Simulation summary

According to M06-SX, a Pb dopant on an In site (next to 3 As and 1 Sb) in In$_2$Al$_6$AsSb$_7$ (No. 156) (on 1 of 6 sublattice sites) has a computed widest gap near the Fermi level of 0.514 eV and a computed gap between filled and empty levels of 0.000 eV.
According to r2SCAN+rVV10, a Ga dopant on an Al site in cubic aluminum trifluoride (on 1 of 16 sublattice sites) has a computed widest gap near the Fermi level of 8.239 eV and a computed gap between filled and empty levels of 8.239 eV. When undoped AlF3 (R-3c) is measured, the band gap is 11.0 eV (approximate value).
At the r2SCANh level, a neutral S vacancy defect in RaAg$_2$SnS$_4$ (No. 23) (supercell of 32 atoms) shows a computed widest gap near the Fermi level of 1.879 eV and a computed gap between filled and empty levels of 1.879 eV.
At the mTASK level, a S dopant on a Se site in ordered BeSe$_{0.5}$Te$_{0.5}$ (No. 115) (on 1 of 16 sublattice sites) shows a computed widest gap near the Fermi level of 3.276 eV and a computed gap between filled and empty levels of 3.276 eV.
According to r2SCAN+D3(BJ), a Ga dopant on a Se site (site 1 of 2) in SeS$_2$ (selenium disulphide) (No. 1) (on 1 of 12 sublattice sites) has a computed widest gap near the Fermi level of 0.563 eV and a computed gap between filled and empty levels of 0.518 eV.
At the HSEsol level, a neutral Fe vacancy defect (site 3 of 3) in Fe$_2$Ge$_3$ (No. 116) (supercell of 40 atoms) shows a computed widest gap near the Fermi level of 0.349 eV and a computed gap between filled and empty levels of 0.349 eV.
According to DFT (LDA), RbVP2S7 (C2) (remark: doubtful) has a computed widest gap near the Fermi level of 0.419 eV.
According to hybrid DFT (HSE06), a neutral Ba vacancy defect in BaCu$_4$Se$_3$ (No. 63) (supercell of 32 atoms) has a computed widest gap near the Fermi level of 0.968 eV and a computed gap between filled and empty levels of 0.000 eV.
According to DD-PBE0, a neutral Se-on-Te antisite in LaAgSeTe (P21/c) (32-atom cell) has a computed widest gap near the Fermi level of 1.185 eV and a computed gap between filled and empty levels of 1.185 eV.
According to EV93, a neutral S vacancy defect (site 4 of 4) in CdZn$_7$S$_6$Te$_2$ (No. 8) (supercell of 32 atoms) has a computed widest gap near the Fermi level of 1.662 eV and a computed gap between filled and empty levels of 1.662 eV.
According to BEEF-vdW, an Au dopant on a B site in zinc-blende boron monoarsenide (on 1 of 27 sublattice sites) has a computed widest gap near the Fermi level of 0.432 eV and a computed gap between filled and empty levels of 0.000 eV. As measured, undoped BAs (cubic (zinc blende), F-43m) has a band gap of 1.82 eV (single crystal, 300 K, UV-visible absorption).
At the M08-SO level, keatite (silicon dioxide) (No. 96) shows a computed widest gap near the Fermi level of 9.978 eV and a computed gap between filled and empty levels of 9.978 eV. When SiO2 (α-quartz, P3121) is measured, the band gap is 8.9 eV.